Calculated properties

| crystal | symmetry | case | observed | method | remark | computed VBM–CBM gap [eV] |
|---|---|---|---|---|---|---|
| Sm₈Pd₇BiSb₁₆ | I-4m2, No. 119 | - | - | r2SCAN meta-GGA | 4f levels left out | 0.00 |
| CaAl4S7 | Pmn21 | - | - | HSE06 hybrid DFT | - | 4.52 |
| Ag2CdGeTe2S2 | C2 | - | - | HSE06 hybrid DFT | - | 1.09 |
| GeC6P2H18Cl4 | P21/c | - | - | r2SCAN+rVV10 | - | 3.57 |
| La₃CuGeSe₇ | P6₃, No. 173 | - | band gap = 2.0 eV (hexagonal, approximate value) | HSE06 hybrid DFT | - | 2.18 |
| LiInW₂O₈ | C2/c, No. 15 | - | - | HSE06 hybrid DFT | - | 4.61 |
| CaAl(HAsO₄)(AsO₄)·2H₂O | P2₁, No. 4 | - | - | HSE06 hybrid DFT | - | 5.86 |
| TlAuBr₃ | Cmc2₁, No. 36 | - | - | HSE06+D3 | - | 0.00 |
| ErSF | P4/nmm | - | - | DD-RSH-CAM | 4f levels left out | 2.66 |
| Sr₂SnO₄ | P4₂/ncm, No. 138 | - | Sr2SnO4 (Cmce): optical gap = 4.6 eV (roughly, at an unstated temperature, by optical absorption) | r2SCAN meta-GGA | - | 3.60 |
| Zr10Si3Sb3F | P-62m | no spin | - | r2SCAN meta-GGA | - | 0.00 |
| Cu₁₆Cd₇SnSi₈S₃₂ | Cm, No. 8 | - | - | HSE06 hybrid DFT | - | 2.23 |
| Mg₅Te₃Se₂ | I-4m2, No. 119 | - | - | r2SCAN meta-GGA | - | 2.84 |
| Ag₂CuSbTe₄ | I-4, No. 82 | - | - | HSE06 hybrid DFT | without spin-orbit coupling | 0.07 |
| gahnite (ZnAl₂O₄) | - | - | - | HSE06 hybrid DFT | - | 6.05 |
| HgGa₂Se₃ | P2₁/m, No. 11 | - | - | DD-RSH-CAM with spin-orbit coupling | - | 2.39 |
| 2H beta-GaSe | - | - | band gap = 2.01 eV (295 K, photoluminescence peak) | HSE06 hybrid DFT | - | 1.66 |
| Ti₃Zn₂In₂ | Cmmm, No. 65 | - | - | r2SCAN meta-GGA | - | 0.00 |
| BiAsSe₃ | R3m, No. 160 | - | - | HSE06 hybrid DFT | - | 0.77 |
| W₂Mo₃C | P4₁32, No. 213 | spin polarization neglected | - | r2SCAN meta-GGA | - | 0.00 |
| MgInPSe | R3m, No. 160 | - | - | HSE06 hybrid DFT | - | 1.96 |
| cubic InP | F-43m, No. 216 | - | band gap = 1.34 eV (298 K) | DD-RSH-CAM with spin-orbit coupling | - | 1.35 |
| Y4IrIn | F-43m | - | - | DFT (PBEsol) | - | 0.00 |
| Ag₃PSe₄ | Pmn2₁, No. 31 | - | - | DD-r2SCANH with spin-orbit coupling | - | 1.53 |